Computed values

At the MACE-MPA-0 (machine-learned potential) level, CdBi2O6 (Pmn21, no. 31) shows a compression modulus of 87 GPa. According to SCAN, a GeSiC2(11-20) slab (R3m, no. 160) (7.9 Å film) has a work function Φ of 4.8 eV. At the LDA level, MnFeP2Te6 (R3, no. 146) (remark: doubtful) shows a net magnetic moment μ of 0.2 μB per atom. At the PET-MAD-S 1.6 (machine-learned potential) level, Ga4AlP5 (I-4m2, no. 119) (remark: without LO-TO splitting) shows a highest Γ-point phonon frequency of 458 cm⁻¹. At the r²SCAN level, a RhCo(100) slab (Pmmn, no. 59) (7.8 Å film) shows a mean density of states in a window of roughly ±0.2 eV centred on E_F of 0.860 states/eV per atom, a spin polarization ratio near the Fermi energy of -37.47 % and a max. atomic spin moment m_s of 2.187 μB. According to GGA-PBE, the (001) surface of Hg2P3Cl (C2/c) (11.2 Å film) has an ionization energy of 5.1 eV. At the r2SCANh level, HgZnS2 (P63mc, no. 186) shows a calculated largest eigenvalue gap in the neighborhood of the Fermi level of 1.403 eV and a calculated ε(lowest unoccupied) − ε(highest occupied) of 1.403 eV. According to r²SCAN, In incorporated on the Hg sublattice (In_Hg) in potarite (PdHg) (P4/mmm, no. 123) (1 in 16) has a unit cell dimension a of 3.053 Å, a length of lattice vector c of 3.789 Å, an average distance from the impurity site to the 12 nearest atoms of 2.908 Å and a per-atom volume change ΔV/V_0 of -0.049 %. According to GGA-PBEsol, the (100) surface of ScVB2 (Pmn21) (4.6 Å film) has a specific surface energy of 2.7 J/m2. At the GGA-PBEsol level, Ta substituting for Ti (site 2 of 2) in Ti2Si3C5 (P3m1) (1 in 6) shows a net μ_spin per cell of 1 μB and a max. atomic spin moment m_s of 0.149 μB. At the LDA level, tantalum diselenide (TaSe2) (P63/mmc, no. 194) shows a mean density of states in a window of roughly ±0.2 eV centred on E_F of 0.823 states/eV per atom. According to LAK, a sheet of beta-GaSe (P63/mmc) (1 layer) (remark: doubtful: it includes the strain energy of another functional's geometry) has an enthalpy of formation of -0.7 eV per atom. At the GGA-PBEsol level, a (10-10) film of zinc selenide (ZnSe) (about 10 Å thick, with O for the outermost Se) shows an ionization energy of 5.4 eV. According to LDA, a neutral Se-on-S antisite (site 2 of 2) in Cu2In2S3Se (C2) (32-atom cell, from the pure elements) has a defect formation energy of 0.4 eV. According to WC, Mg incorporated on the Zn sublattice (Mg_Zn) in CdZnO2 (P3m1, no. 156) (11.1% Mg) (remark: doubtful) has a calculated largest eigenvalue gap in the neighborhood of the Fermi level of 0.358 eV. At the LDA level, Cd incorporated on the Ga sublattice (Cd_Ga) in IGZO (InGaZnO4) (R3m, no. 160) (1 in 4) (remark: doubtful: the moment doesn't fit the electron count, so bands are partly filled on this k-mesh) shows a net μ_spin per cell of 0.786 μB and a max. atomic spin moment m_s of 0.164 μB. According to GGA-PBEsol, O incorporated on the N sublattice (O_N) in Ti4BNS2 (P-3m1, no. 164) (1 in 4) has a ΔE_sub of -0.9 eV. At the GGA-PBE level, a MgBe3O4(11-20) slab (P3m1, no. 156) (5.7 Å film) shows a specific surface energy of 0.6 J/m2. At the WC level, a VWGe2Si2(010) slab (Cmmm, no. 65) (16.1 Å film) (remark: doubtful: it includes the strain energy of another functional's geometry) shows a specific surface energy of 1.9 J/m2. At the GGA-PBE level, a δ′-LiAl3(111) slab (Pm-3m, no. 221) (14.0 Å film) shows a work function Φ of 3.9 eV. At the r2SCAN+D3(BJ) level, CdHgSe2 (P-4m2, no. 115) shows a compression modulus of 53 GPa. At the GGA-PBEsol level, P incorporated on the O sublattice (P_O) (next to 2 Ru and 1 W) in WRuO4 (P-421m, no. 113) (1 in 16) shows a ΔE_sub of 4.0 eV. According to GGA-PBEsol, Ga incorporated on the Cd sublattice (Ga_Cd) (site 2 of 4) in Mg2Cd4Se3Te3 (P3m1, no. 156) (1 in 12) (remark: doubtful: the moment doesn't fit the electron count, so bands are partly filled on this k-mesh) has a calculated ε(lowest unoccupied) − ε(highest occupied) of 0.000 eV. At the PBE+D3(BJ) level, P incorporated on the Te sublattice (P_Te) (site 2 of 3) in arsenic telluride (As2Te3) (C2/m, no. 12) (1 in 18) (remark: doubtful) shows a ΔE_sub of 0.7 eV. At the PBE+D3 level, a Ga2AlAs3(11-20) slab (P3m1, no. 156) (8.0 Å film) shows an electron affinity (EA) of 4.1 eV. According to GGA-PBEsol, the (010) surface of WMo (Cmmm) (8.9 Å film) has a work function Φ of 4.8 eV. At the optB86b-vdW level, Mn3Fe4 (R-3m, no. 166) shows a net magnetic moment μ of 1.6 μB per atom. According to PBE+D3(BJ), a sheet of zirconium pentatelluride (ZrTe5) (Cmcm, no. 63) (1 layer) has an energy of cleavage of 0.4 J/m2. According to SevenNet-0 (machine-learned potential), a B1 zinc oxide(001) slab (17.1 Å film) has a specific surface energy of 0.6 J/m2. According to MACE-MPA-0+D3(BJ) (machine-learned potential), alpha-sodium carbonate has an atomic volume of 12 A^3/atom. Experiment gives Na2CO3 (C2/m) a volume of 11.56 Å³/atom (295 K, diffraction). According to GGA-PBEsol, a tetragonal strontium disilicide(110) slab (7.8 Å film) has a calculated band-gap energy of 0.0 eV. When bulk SrSi2 (SrSi2 type, P4332) is measured, the band gap is 0.04 eV (thermal gap from carrier density at 180-300 K, Hall carrier density). According to PET-OMat-S+D3(BJ) (machine-learned potential), a sheet of indium(III) bromide (InBr3) (C2/m, no. 12) (2 layers) has an energy of cleavage of 0.2 J/m2.